[WC] MgSn2ZnTe4 (P2/m): volume = 28 Å³ per atom
[DFT (PBEsol)] Sc4ZnCdGa2 (P4/mmm): volume = 19 Å³ per atom
[SevenNet-l3i5+D3(BJ) (machine-learned potential)] CuAlSSe (P1), P1 order with 58% unlike pairs: volume = 20 Å³ per atom
[EAM (force field)] PtTi7 (Fm-3m): volume = 17 Å³ per atom
[r2SCAN meta-GGA] In2Ga2Al2SbN5 (C2, no. 5): volume = 15 Å³ per atom
[r2SCAN meta-GGA] Sr2Mg2ZnCu3Si4 (Cm): volume = 19 Å³ per atom
[SevenNet-l3i5 (machine-learned potential)] Sb7O5F11 (C2, no. 5): volume = 16 Å³ per atom
[rVV10] COSe (R3m, no. 160), +3% equibiaxial strain in (10-10): volume = 23 Å³ per atom
[PET-OMat-S (machine-learned potential)] Ca3PbSe4 (Imma, no. 74): volume = 28 Å³ per atom
[HSE06 hybrid DFT] CsRb2ReO4 (I-42m): volume = 22 Å³ per atom
[HSE06 hybrid DFT] BaCaPb4 (Pnma, no. 62), +4.5% equibiaxial strain in (010): volume = 36 Å³ per atom
[MACE-MPA-0+D3(BJ) (machine-learned potential)] PtN2O2 (R-3m, no. 166) (remark: doubtful: it relaxed to a cell whose proportions differ from the given one's by over 8%): volume = 15 Å³ per atom
[MACE-MPA-0 (machine-learned potential)] Mg2MoInO6 (R3, no. 146), +1% equibiaxial strain in (0001): volume = 12 Å³ per atom
[DFT (PBEsol)] La2InTe (R-3m, no. 166), ordered R-3m structure: volume = 33 Å³ per atom
[HSE06 hybrid DFT] Sc3Pd2Hg (P4/mmm): volume = 19 Å³ per atom
[MS-B86bl] Ba4AsTe2Br (I4/mmm): volume = 43 Å³ per atom
[LAK] SnO2 (Fd-3m, no. 227): volume = 15 Å³ per atom [measured: SnO2 (P42/mnm): volume = 11.92 Å³/atom (diffraction)]
[r2SCAN meta-GGA] TiSn3S6Se2 (C2, no. 5), +1.6% equibiaxial strain in (100): volume = 24 Å³ per atom
[r2SCAN meta-GGA] Pb2IrO4 (P4/mmm, no. 123) (remark: doubtful: a missing or small moment may come from starting with too little spin, or none): volume = 16 Å³ per atom
[HSEsol] Y3Pt2AuIn3 (P-62m, no. 189): volume = 21 Å³ per atom
[DFT (PBEsol)] Ga6N3As2Sb (Cm): volume = 17 Å³ per atom
[HISS] La4BiS7 (P-4m2, no. 115): volume = 24 Å³ per atom
[SevenNet-0 (machine-learned potential)] MgRuCo2C (P4/mmm, no. 123): volume = 12 Å³ per atom
[DFT (PBEsol)] YCr2Ge2 (I4/mmm, no. 139), pressurized to 7.5 GPa: volume = 16 Å³ per atom
[DFT (PBEsol)] Hg2Cd6S7Se (P3m1, no. 156): volume = 25 Å³ per atom
[r2SCAN meta-GGA] Cu3In2Sb (Amm2): volume = 19 Å³ per atom
[r2SCAN meta-GGA] In2HfBr2I4 (C2/m, no. 12), -1.5% equibiaxial strain in (100): volume = 38 Å³ per atom
[r2SCAN meta-GGA] Sc3InN4 (C2/c): volume = 12 Å³ per atom
[r2SCAN+rVV10] CSe2 (P42/mnm), started as P41212: volume = 30 Å³ per atom
[EAM (force field)] Ti4CoCu8Al3 (P4/mmm, no. 123), -1.6% equibiaxial strain in (001) (remark: doubtful: it relaxed to a cell whose proportions differ from the given one's by over 8%): volume = 14 Å³ per atom
[HSE06 hybrid DFT] Al4Bi3Sb (I4mm, no. 107) (remark: doubtful: it relaxed to a cell whose proportions differ from the given one's by over 8%): volume = 31 Å³ per atom
[DFT (PBEsol)] Zr12In2SnBi (Fm-3, no. 202): volume = 22 Å³ per atom